SnGe7Se8 [Pm], neutral vacancy on the selenium sublattice (VSe) (site 8 of 8), 32-atom cell
functional: r²SCANh
calculated largest E_g near the Fermi energy: 0.805 eV
calculated occupied-unoccupied gap: 0.805 eV

HfSnPtSe6, two-dimensional structure
functional: PBEsol
calculated largest E_g near the Fermi energy: 0.840 eV
calculated occupied-unoccupied gap: 0.840 eV

LiCaUF8 [I-4], neutral F vacancy (3-fold site), 33-atom cell
functional: r²SCANh
calculated largest E_g near the Fermi energy: 2.365 eV
calculated occupied-unoccupied gap: 0.113 eV
total spin moment m_s of the cell: 4 Bohr magnetons
largest atomic spin magnetic moment: 1.253 Bohr magnetons

In2TeSe [P3m1], neutral vacancy on the selenium sublattice (VSe) (site 1 of 2), 32-atom cell
functional: HSE06+D3(BJ)
calculated largest E_g near the Fermi energy: 0.634 eV
calculated occupied-unoccupied gap: 0.634 eV

KCd2F5 [Immm], sulfur substitutional on fluorine (SF) (3-fold site), 1 in 20
functional: PBEsol0
remark: doubtful
calculated largest E_g near the Fermi energy: 2.703 eV

Cu2SnCl6 [R3], cadmium substitutional on copper (CdCu) (site 2 of 2), 1 in 8
functional: HSE06+D3(BJ)
calculated largest E_g near the Fermi energy: 1.735 eV
total spin moment m_s of the cell: 1 Bohr magnetons
largest atomic spin magnetic moment: 0.304 Bohr magnetons

4H-SnS2
functional: mBEEF
calculated largest E_g near the Fermi energy: 1.756 eV
calculated occupied-unoccupied gap: 1.756 eV
measured: band gap = 2.22 eV (4-layer polytype, optical absorption)

post-perovskite MgGeO3 [Cmcm], iron substitutional on germanium (FeGe), 8.33% Fe
functional: HSE06
remark: doubtful: the run may have ended in a false, metastable or unconverged electronic or spin state
calculated largest E_g near the Fermi energy: 3.578 eV
calculated occupied-unoccupied gap: 3.578 eV
total spin moment m_s of the cell: 2 Bohr magnetons
largest atomic spin magnetic moment: 1.883 Bohr magnetons
measured: undoped MgGeO3 (Pbca): optical gap = 5.68 eV (polycrystal, 295 K, diffuse reflectance)

BaSrSiO4 [P2_1/m]
functional: DD-RSH-CAM
calculated largest E_g near the Fermi energy: 8.371 eV
calculated occupied-unoccupied gap: 8.371 eV

CaH12O6Cl2 [P321], neutral Cl vacancy, 42-atom cell
functional: HSE06
calculated largest E_g near the Fermi energy: 4.489 eV
calculated occupied-unoccupied gap: 0.437 eV
total spin moment m_s of the cell: 1 Bohr magnetons
largest atomic spin magnetic moment: 0.025 Bohr magnetons

Co3Se4O10Cl2 [C2/m], indium substitutional on cobalt (InCo) (site 1 of 2), 1 in 6
functional: PBEsol
remark: doubtful
calculated largest E_g near the Fermi energy: 0.723 eV

RbK2TlCl4 [P2/m], bromine substitutional on chlorine (BrCl) (next to 3 K, 1 Rb and 2 Tl), 1 in 16
functional: LDA
calculated largest E_g near the Fermi energy: 3.817 eV
calculated occupied-unoccupied gap: 3.817 eV

baryte (BaSO4), neutral vacancy on the oxygen sublattice (VO) (site 2 of 3), 48-atom cell
functional: OFR2
calculated largest E_g near the Fermi energy: 5.315 eV
calculated occupied-unoccupied gap: 5.315 eV

As2S5 [Fdd2], selenium substitutional on sulfur (SeS) (next to 2 As), 1 in 30
functional: PBE0
calculated largest E_g near the Fermi energy: 3.767 eV
calculated occupied-unoccupied gap: 3.767 eV
measured: undoped As2S5 (amorphous): optical gap = 2.2 eV (optical absorption edge)

hexagonal InGaO3 [P6_3/mmc], tellurium substitutional on gallium (TeGa), 25% Te
functional: optPBE-vdW
calculated largest E_g near the Fermi energy: 0.932 eV
calculated occupied-unoccupied gap: 0.000 eV
measured: undoped InGaO3 (β-Ga2O3 type, C2/m): band gap = 3.3 eV (approximate)

CuIn3P2S2 [P-4m2], gallium substitutional on indium (GaIn) (next to 2 P and 2 S), 1 in 12
functional: B3LYP
calculated largest E_g near the Fermi energy: 1.308 eV
calculated occupied-unoccupied gap: 1.308 eV